{"compound": "Hf2ZrTiSe8", "space_group": "P-3m1", "system": "-1.2% biaxial strain in the (0001) plane", "method": "r2SCAN+D3(BJ)", "volume [Å³ per atom]": 24.0}
{"compound": "hexagonal ordered W0.5Mo0.5SSe", "space_group": "P-6m2, hexagonal", "system": "(0001) in-plane biaxial strain of -1.5%", "method": "PBE+D3(BJ)", "volume [Å³ per atom]": 18.1}
{"compound": "rhombohedral ordered ScIn0.5Al0.5O3", "space_group": "R3, rhombohedral", "method": "DFT (PBEsol)", "volume [Å³ per atom]": 11.0}
{"compound": "NiNaF3", "space_group": "Pm-3m", "observed": "NiNaF3 (Pnma): volume = 11.42 Å³/atom (diffraction)", "method": "MACE-MPA-0 (machine-learned potential)", "volume [Å³ per atom]": 12.8}
{"compound": "Ge", "space_group": "Ia-3", "observed": "Ge (Fd-3m): volume = 22.63 Å³/atom (diffraction)", "method": "DFT (r2SCAN)", "volume [Å³ per atom]": 21.2}
{"compound": "EuSrTi2O6", "space_group": "I-42m", "method": "MACE-MPA-0 (machine-learned potential)", "volume [Å³ per atom]": 12.2}
{"compound": "tetragonal Sr2TiSi2O8", "space_group": "P4bm, tetragonal", "observed": "volume = 13.38 Å³/atom (293 K, diffraction)", "method": "DFT (PBE)", "volume [Å³ per atom]": 14.2}
{"compound": "orthorhombic Mo3ReTe8", "space_group": "Pmm2, orthorhombic", "method": "rev-vdW-DF2", "volume [Å³ per atom]": 25.3}